formula & symmetry & system & method & remark & result & observed \\
\hline
Hf$_6$In$_2$N & P$\bar{3}$m1 & - & PET-OMAD-S (machine-learned potential) & - & compression modulus 117 GPa & - \\
Ca$_2$ScO$_3$ & Immm & (001) face, 19.7 Å thick film & HSE06 & - & electron work function 3.42 eV & - \\
LaAg$_2$Al$_2$ & P4/nmm & - & LDA & - & D(E) averaged from about 0.4 eV below to about 0.4 eV above E$_F$ 0.637 states/eV per atom & - \\
Ni$_4$AgAl$_5$ & P4/mmm & (110) face, 6.1 Å thick film & HSE03 & - & electron work function 4.75 eV & - \\
cubic Laves phase YbIr$_2$ & - & neutral $\mathrm{Ir_{Yb}}$, supercell size: 24 atoms & r2SCAN & - & D(E) averaged from about 0.4 eV below to about 0.4 eV above E$_F$ 0.924 states/eV per atom & - \\
BaGa$_4$ & I4/mmm & - & r2SCAN+D3(BJ) & doubtful & D(E) averaged from about 0.4 eV below to about 0.4 eV above E$_F$ 0.236 states/eV per atom & - \\
Ba$_3$In$_2$O$_6$ & I4/mmm & $\mathrm{Lu_{Ba}}$ (8-fold site), 1/9 substitution & r2SCAN & - & substitution energy E$_{sub}$ -1.05 eV & - \\
Fe$_{12}$CoNi$_3$ & Pm$\bar{3}$m & - & EAM (force field) & - & compression modulus 163 GPa & - \\
hexagonal Ta$_2$N & P$\bar{3}$1m & $\mathrm{Ba_{Ta}}$, 1/18 substitution & HSE06 & - & substitution energy E$_{sub}$ 6.49 eV & - \\
MgCuSnS$_4$ & Imma & - & r2SCAN+SOC & - & D(E) averaged from about 0.4 eV below to about 0.4 eV above E$_F$ 0.666 states/eV per atom & - \\
AlZn2SbO6 & R3 & - & HSE06 & - & cell volume per atom 10.1 Å³ per atom & - \\
stannite-type Cu$_2$CdSnTe$_4$ & - & $\mathrm{Ca_{Cu}}$, 1/8 substitution & HSE06 & doubtful & calculated largest spacing between adjacent energy levels near the Fermi level 0.613 eV & - \\
Ti6CSb2 & P-62m & Cl substituting for C, 1 in 6 & r2SCAN+D3(BJ) & - & D(E) averaged from about 0.4 eV below to about 0.4 eV above E$_F$ 0.839 states/eV per atom & - \\
Mo$_3$Ru & Pm$\bar{3}$n & $\mathrm{Cu_{Ru}}$, 1/8 substitution & r2SCAN & - & D(E) averaged from about 0.4 eV below to about 0.4 eV above E$_F$ 0.992 states/eV per atom & - \\
MgZn3Si4N8 & C2 & - & PET-OMat-S+D3(BJ) (machine-learned potential) & - & polycrystalline shear modulus in the Voigt-Reuss-Hill approximation 113.3 GPa; VRH Young's modulus 284.7 GPa; highest Gamma-point phonon wavenumber of the calculated cell 917.5 cm-1; ΔH$_{mix}$ relative to ZnSiN$_2$ (I$\bar{4}$2d) and MgSiN$_2$ (I$\bar{4}$2d) -1.902 meV per atom; Poisson's ratio (Voigt–Reuss–Hill average) 0.256; speed of sound (longitudinal, polycrystalline) 8.801 km s⁻¹ & - \\
Sc$_4$ZrZn & P4/mmm & $\mathrm{Au_{Zn}}$, 1/4 substitution & r2SCAN & - & lattice parameter along the a axis 3.254 Å; c-axis lattice parameter 12.88 Å; avg. dopant–NN distance (8 neighbors) 2.881 Å; volume change per atom 0.426 % & - \\
ZnGa2Se3Te & C2 & - & TASK & - & harmonic average of the effective mass of holes over crystal directions 0.386 m0 & - \\
W$_2$MoN$_3$ & P$\bar{6}$m2 & neutral $\mathrm{N_{i}}$, 24-atom simulation cell, with respect to the elemental phases & vdW-DF & doubtful: it includes the strain energy of another functional's geometry & defect formation energy 4.10 eV & - \\
V$_2$Pt$_3$ & I4/mmm & (110) face, 3.8 Å thick film & HSE06 & - & electron work function 4.87 eV & - \\
Hf$_2$S & P6$_3$/mmc & $\mathrm{Pd_{Hf}}$, Pd doping level: 6.25% & r2SCAN & - & lattice parameter along the a axis 3.371 Å; c-axis lattice parameter 11.77 Å; avg. dopant–NN distance (3 neighbors) 2.724 Å; volume change per atom -0.380 % & - \\
Au$_4$Cu$_4$Ge & I4/mmm & $\mathrm{In_{Au}}$, 1/12 substitution & TM & - & D(E) averaged from about 0.4 eV below to about 0.4 eV above E$_F$ 0.311 states/eV per atom & - \\
Au$_3$InAl & P2$_1$/m & (010) face, 8.5 Å thick film & v2-sregTM & doubtful & D(E) averaged from about 0.2 eV below to about 0.2 eV above E$_F$ 0.332 states/eV per atom & - \\
FePt3 & I4/mmm & - & r2SCAN & - & cell volume per atom 14.7 Å³ per atom & FePt3 (Pm-3m): volume 14.42 Å³/atom (diffraction) \\
BiSeBr & - & neutral Bi-on-Br antisite in a sheet, 36-atom cell & r2SCAN & doubtful: differences from other cells or methods may come from unequal k-meshes, smearings or other settings & largest single-site spin moment (m$_{max}$) 0.991 Bohr magnetons & - \\